Within DFT-r2SCAN, ordered ZnS0.8Te0.2 [No. 156] is found to have a hole mass (harmonic mean over directions) of 0.327 m_e. LuRhH6 [No. 166] was studied in DD-RSH-CAM, where its calculated smallest direct gap equals 3.015 eV. KRbAl2Se4 [Pm] was studied in DFT-PBEsol, where its calculated smallest direct gap equals 2.722 eV. Within PBEsol0+SOC, Mg3Zn3Se5Te [No. 156] is found to have a calculated band gap of 2.05 eV. Within BLYP, AgCu2VSe4 [No. 111] is found to have a lowest optical phonon at the zone centre (negative if imaginary) of 47.01 cm⁻¹. Within HISS, Ni8B3C [P422] is found to have a calculated band gap of 0.00 eV. tetragonal silicon disulfide was studied in DFT-r2SCAN (remark: without LO-TO splitting), where its top optical phonon equals 546 cm⁻¹. In the lab, SiS2 (bulk chain structure of edge-sharing tetrahedra, Ibam) shows a highest zone-centre phonon of 630 cm⁻¹ (Raman). Within AM05, MgLa2InN [No. 123] is found to have a volume of 23.5 Å³ per atom. Within DFT-PBEsol, LiGaSe2 (lithium gallium selenide) [No. 115] is found to have an elastic constant C33 of 55.24 GPa, an elastic constant C44 of 15.85 GPa, a Poisson's ratio (Hill average) of 0.321, a longitudinal speed of sound in a polycrystal of 3.866 km/s, a transverse speed of sound in a polycrystal of 1.986 km/s and an elastic Debye temperature of 233.9 K. Within DFT-r2SCAN, RbAlIn2I6 [No. 146] is found to have a hole mass (harmonic mean over directions) of 1.385 m_e. Within SevenNet-0+D3(BJ) (machine-learned potential), ordered AgAlSe0.5S1.5 [No. 5] is found to have a bulk modulus of 59 GPa. Within DFT-PBEsol, ordered VGe0.25Sn0.75 [No. 215] (remark: not the ground state) is found to have a net moment of 0.53 μB per atom.